First-principles data

NbTi3O8 (C2/m, #12), ε_biax = +1.2% in the (001) plane
functional: PBEsol
d_max from Nb to its first coordination shell: 2.004 angstrom
(001) out-of-plane strain: -1.534 %

MoP (molybdenum monophosphide) (I4_1md, #109)
functional: LAK
electronic DOS in a window of about ±0.2 eV centered on the Fermi energy: 0.548 states/eV per atom
mean magnitude of the group velocity on the Fermi surface: 4.302 10⁵ m/s

CaScFe4 (F-43m, #216)
functional: PBE
calculated band gap Eg: 0.0 eV

15R-carborundum, under biaxial strain of +2.4% in the (0001) plane, other dimensions fixed
functional: PBEsol
min. optical phonon freq. at Γ (imag. as negative): 161.3 cm⁻¹
average ε∞: 7.335
n∞ (orientational average): 2.708
Δn (ne − no): 0.015
measured: SiC (15-layer polytype, R3m): size of the birefringence = 0.0474 (doped, at 584 nm, interference fringes in a prism); unstrained SiC (15R, R3m): electronic permittivity = 6.52 (in the basal plane, 300 K), refractive index = 2.65 (in the basal plane)

In4Al2B2Sb3As5 (Pm, #6)
functional: PBE
remark: doubtful: it includes the strain energy of another functional's geometry
enthalpy of formation: 0.0 eV/atom

TiCoGe (P-62m, #189), under biaxial strain of +2.4% in the (11-20) plane, other dimensions fixed
functional: PBE
electronic DOS in a window of about ±0.2 eV centered on the Fermi energy: 0.818 states/eV per atom
spin polarisation near the Fermi level: 12.94 %
maximum local spin moment: 0.328 Bohr magnetons

SrCoOTe (Cmcm, #63)
functional: PBEsol
magnetic moment: 0.2 μ_B/atom

Mg3Ti2O7 (Cmc2_1, #36)
functional: rigid-ion Morse (force field)
V/N: 10 Å3/atom

KBiHf2O6 (P4/mmm, #123)
functional: MACE-MPA-0 (machine-learned potential)
V/N: 14 Å3/atom

AgCuF4 (P2_1/c, #14), +1.2% [001]/[010] shear strain
functional: PBEsol+D3
remark: doubtful: it relaxed to a cell whose proportions differ from the given one's by over 8%
calculated band gap Eg: 0.0 eV

Ca3NiReSe7 (I4mm, #107)
functional: PET-OMat-S (machine-learned potential)
enthalpy of formation: -0.8 eV/atom

BaLaSn2O6 (R32, #155), at a pressure of 6 GPa
functional: PBE
electronic DOS in a window of about ±0.2 eV centered on the Fermi energy: 0.106 states/eV per atom

PtNi3SiGe3 (Pm, #6)
functional: PBEsol
shortest bond length from Ni to its first coordination sphere: 2.309 angstrom
d_max from Ni to its first coordination shell: 2.876 angstrom

FeCoSi4 (Imma, #74)
functional: PBE
electronic DOS in a window of about ±0.4 eV centered on the Fermi energy: 0.588 states/eV per atom
energy difference ΔE with respect to the R-3m ordered configuration: 2.078 meV atom⁻¹

TiCl4 (P2/c), on the lattice of ZrCl4
functional: PBE+D3(BJ)
static dielectric constant ε0: 7

LiBi (P4/mmm), at 2 GPa
functional: CHGNet 0.3.0 (machine-learned potential)
min. optical phonon freq. at Γ (imag. as negative): 136.4 cm⁻¹

GeSiCSn (Pmm2, #25), at a pressure of 5 GPa
functional: PBEsol
V/N: 17 Å3/atom

HfV3O8 (Pm)
functional: SCAN
maximum local spin moment: 1.119 Bohr magnetons

rock-salt lead sulphide
functional: rev-vdW-DF2
D_calc: 7.498 g/cc
mean nearest-neighbour (NN) spacing: 2.981 angstrom
length of lattice vector a: 5.962 angstrom
⟨dNN⟩ (S site, 6-fold coordination): 2.981 angstrom
measured: density = 7.57 g/cm³ (galena, 295.55 K, natural galena), a = 5.935 Å (rock salt, 300 K)

NbMoTiVSi4 (Pmm2, #25), ε_biax = +2.4% in the (010) plane
functional: PBEsol
V/N: 15 Å3/atom

PdNiSn2 (P2_1/m, #11)
functional: PET-OMat-S (machine-learned potential)
Voigt–Reuss–Hill shear modulus: 27.47 GPa
Young's modulus (Voigt–Reuss–Hill average): 74.63 GPa

Sc3AlN4 (I4/mmm, #139), ε_biax = +1% in the (001) plane
functional: PET-MAD-S 1.6 (machine-learned potential)
energy difference ΔE with respect to the unstrained lattice: 2.789 meV atom⁻¹
average in-plane stress (σxx + σyy)/2 (tensile > 0): 4.116 GPa

TiCo2Pd (P4mm, #99)
functional: PBEsol
magnetic moment: 0.9 μ_B/atom

paraelectric SbSI (Pnma), +2.4% uniaxial strain along [010]
functional: SevenNet-l3i5+D3(BJ) (machine-learned potential)
V/N: 29 Å3/atom
measured: unstrained SbSI (Pnma): volume = 29.49 Å³/atom (diffraction)